Simulation summary

Crystal; Symmetry; Case; Method; Mean atomic volume [A^3/atom]; experiment
orthorhombic BaSrTi2O6; Amm2; -0.5% uniaxial strain along [100]; PET-MAD-S 1.6 (machine-learned potential); 12.4; -
hexagonal Au2Bi; P63/mmc; -; DFT-r2SCAN; 22.0; Au2Bi (Fd-3m): volume = 20.87 Å³/atom (diffraction)